Benchmark for Cs2KMn(CN)6 (P21/c)

### Highest zone-center phonon (calculated without LO-TO splitting)
| source | value | notes |
|---|---|---|
| r²SCAN | 2174 cm⁻¹ | calculated |
| experiment | 2116 cm⁻¹ | powder, infrared absorption |

### Volume
| source | value | notes |
|---|---|---|
| r²SCAN | 22.11 Å³/atom | calculated |
| experiment | 22.13 Å³/atom | 293 K, diffraction |
| experiment | 21.67 Å³/atom | 85 K, diffraction |
| experiment | 21.67 Å³/atom | 10 K, diffraction |